Calculated properties

## Co3Ge2SiTi3 in P-6, hexagonal, biaxial ε∥ = +2%, (0001) plane
SevenNet-0 (machine-learned potential) results
V/N: 13.7 Å³ per atom

## O4PbSr2 in I4/mmm, tetragonal, at 4 gigapascals
PBE results
lattice constant a: 4.233 Å
cell parameter along the c axis: 12.57 Å
mean nearest-neighbor separation: 2.184 Å
mean Pb-site bond distance (CN = 6): 2.127 Å

## orthorhombic GeNi in Pnma, orthorhombic, biaxial ε∥ = -0.75%, (001) plane
PET-OMAD-S (machine-learned potential) results
V/N: 13.0 Å³ per atom
lab value: unstrained GeNi (Pnma): volume 13.40 Å³/atom (diffraction)

## O6Pb2TiZr in P4mm, tetragonal, -2% uniaxial strain parallel to [001]
CHGNet 0.3.0+D3(BJ) (machine-learned potential) results
V/N: 13.7 Å³ per atom

## Si11Sn in P-4m2, tetragonal, biaxial ε∥ = +1%, (001) plane
PET-OMat-S (machine-learned potential) results
lowest optical phonon frequency at Γ (imaginary shown as negative): 68.05 cm⁻¹

## GeO6Sr2V in P-3m1, trigonal
BLYP results
maximum local spin moment: 0.924 μ_B

## dolomite-type B2O6SnSr in R-3, rhombohedral, biaxial ε∥ = +2%, (0001) plane
PBE results
(0001) out-of-plane strain: -2.302 %

## BaO7SnTi2 in Imma, orthorhombic
r2SCAN results
harmonic average of the effective mass of holes over crystal directions: 0.660 m0